Measurements on Dy3FeGaS7 (P63) find a volume of 20.30 Å³/atom (293 K, diffraction). Dy3FeGaS7 [P63] was studied in PBE, where its cell volume per atom equals 20.1 A^3/atom. L10 CuNi (biaxial ε_∥ = -2.4%, (001) plane) was studied in EAM (force field), where its energy difference ΔE with respect to the unstrained lattice equals 8.626 meV per atom and its mean biaxial stress (tension positive) equals -5.315 GPa. Within PET-OMat-S (machine-learned potential), MnGeS2 [Pmmm, no. 47] is found to have a shear modulus (VRH average) of 40.00 GPa, an E_VRH of 99.33 GPa, a maximum phonon frequency at Γ (simulation cell) of 244.4 cm⁻¹, a Poisson's ratio (Hill) of 0.241, a v_L (polycrystal) of 5.232 km s⁻¹ and a v_t (polycrystal) of 3.054 km s⁻¹. Within PBE, TiPbO2S [P4mm, no. 99] (under an applied pressure of 10 GPa) is found to have an orientationally averaged effective hole mass (harmonic average) of 0.326 m_e. AlGa2ScO6 [R3, no. 146] was studied in PBE, where its cell volume per atom equals 10.2 A^3/atom. α-CsSnI3 [Pm-3m] was studied in HSE06, where its calculated E_g^dir equals 0.847 eV. Measurements on unstrained Si (4-layer polytype, P63/mmc) find a highest zone-centre phonon of 516 cm⁻¹ (powder, Raman at room temperature). hexagonal diamond Si [P63/mmc] (-0.75% biaxial strain in the (0001) plane) was studied in r2SCAN (remark: without LO-TO splitting), where its highest Γ-point phonon frequency equals 521 cm⁻¹. Li2TaNbO6 [R-3] (+2.4% biaxial strain in the (0001) plane) was studied in PBE0@PBE, where its calculated E_g^dir equals 5.363 eV. Al3ScO6 [P-3m1, no. 164] was studied in PBEsol, where its cell volume per atom equals 9.7 A^3/atom. Sb2Se2Te [R-3m] (-0.5% uniaxial strain along [1-100]) was studied in PBE+D3(BJ) (remark: without LO-TO splitting), where its highest Γ-point phonon frequency equals 193 cm⁻¹. In the lab, Se (P3221) shows a band gap of 1.89 eV (300 K). Within PBE+D3(BJ), gray selenium (Se) is found to have a calculated band gap of 0.45 eV. Li2PdAl [F-43m] (on the lattice of Li2AgAl) was studied in PBEsol (remark: without LO-TO splitting), where its highest Γ-point phonon frequency equals 396 cm⁻¹.